Calculated properties

When SrAg$_2$Ge$_2$ in I4/mmm, #139 is calculated with DFT-PBEsol, the atomic volume is 20.8 Å³ per atom. When SrAg2Ge2 (I4/mmm) is measured, the volume is 21.49 Å³/atom (diffraction).
We ran DFT-PBEsol on Ti in P6/mmm, #191 (biaxially strained by -1.5% in the (0001) plane) and found that its atomic volume is 16.1 Å³ per atom. In experiments on unstrained Ti (P63/mmc), the volume is 17.66 Å³/atom (diffraction).
We ran SCAN on LiF and found that its atomic volume is 8.0 Å³ per atom. In experiments on it, the volume is 8.17 Å³/atom (diffraction).
When GaN is calculated with GFN1-xTB (tight binding), the atomic volume is 13.0 Å³ per atom. Experimentally, it has a volume of 11.52 Å³/atom (diffraction).
When K$_4$ZnAs$_2$ in R$\bar{3}$m, #166 (1.5 GPa) is calculated with DFT (LDA), the atomic volume is 31.4 Å³ per atom. In experiments on K4ZnAs2 (R-3m) at ambient pressure, the volume is 36.67 Å³/atom (293 K, diffraction).
We ran DFT-r2SCAN on gamma-TiAl in P4/mmm and found that its atomic volume is 16.1 Å³ per atom.
When tetragonal LaVO$_4$ in I4$_1$/amd, #141 is calculated with DFT (LDA), the atomic volume is 14.5 Å³ per atom. Measurements on LaVO4 (P21/c) find a volume of 13.91 Å³/atom (diffraction).
When NbAl in I4$_1$/amd, #141 is calculated with DFT-r2SCAN, the atomic volume is 16.8 Å³ per atom.